Calculated properties

Experimentally, CdZnSe2 (alloy, F-43m) has a band gap of 2.1 eV (experimental value quoted from Adachi's 2009 compilation). With HSE06@PBE, we obtain for CdZnSe2 [R3m] a calculated Eg of 1.70 eV.
Experiment gives K3Sb (cubic, Fm-3m) a band gap of 1.4 eV (p-type). With PBEsol+D3(BJ), we obtain for the (110) surface of cubic K3Sb [Fm-3m] (17.4 Å film) (remark: doubtful: the cells may differ in a second way, such as a distortion that only some of them made, so their differences needn't come from the stated change) a calculated Eg of 0.54 eV.